Q: What does HSEsol give for β-beryllium diiodide?
A: The lattice parameter a is 12.536 Å and the unit-cell edge length c is 20.946 Å.
When it is measured, a = 12.19, c = 21.325 Å (diffraction).

Task: estimate the SCAN result for In4(P2S6)3 (P2_1/c, monoclinic).
Answer: formation energy -0.5 eV/atom

Task: estimate the LDA result for orthorhombic samarium orthochromite.
Answer: formation energy -3.1 eV/atom

Q: What does PBEsol give for beta-selenium(IV) chloride?
A: The lattice parameter a is 17.270 Å, the lattice constant b is 9.930 Å, the unit-cell edge length c is 15.532 Å and the angle β between lattice vectors a and c is 115.40 degrees.

Q: What does PBE0 give for tetragonal BaO2 (I4/mmm)?
A: The theoretical direct gap E_g^dir is 4.48 eV.

Task: estimate the vdW-DF3-opt2 result for cubic Laves phase GdIr2.
Answer: lattice parameter a 7.560 Å
In the lab, it shows a = 7.55 Å (C15 Cu2Mg type).

Task: estimate the G₀W₀@HSE06 result for ZnAs (Pbca) (on the r2SCAN structure).
Answer: theoretical direct gap E_g^dir 1.45 eV

Task: estimate the HSE06+D3 result for sodium magnesium trifluoride (NaMgF3) (Pnma, orthorhombic).
Answer: formation energy -3.4 eV/atom
When it is measured, the formation enthalpy is -1716 kJ/mol (298 K).

Q: What does vdW-DF2 give for zinc blende gallium monophosphide?
A: The formation energy is -0.4 eV/atom.
In the lab, it shows a formation enthalpy of -102.5 kJ/mol (cubic, 298 K).

Task: estimate the r2SCAN+rVV10 result for B20 FeGe (P213).
Answer: Fe spin moment 1.98 μB
When FeGe (P213) is measured, the ordered moment is 1 μB (cubic B20, for Fe, quoted from earlier work).

Q: What does LDA give for L21 Ni2HfGa?
A: The formation energy is -0.6 eV/atom.

Q: What does r²SCAN give for cubic zinc telluride?
A: The aggregate shear modulus is 25.3 GPa, the E (polycrystalline average) is 64.9 GPa, the isotropic Poisson ratio ν is 0.283, the elastic stiffness constant C11 is 71.9 GPa, the elastic stiffness constant C12 is 38.9 GPa and the elastic stiffness constant C13 is 38.9 GPa.
When it is measured, the shear modulus is 23.4 GPa, the Young's modulus is 61.3 GPa (bulk sample, nanoindentation), the Poisson's ratio is 0.3, the C11 is 71.3 GPa (cubic) and the C12 is 40.7 GPa (cubic).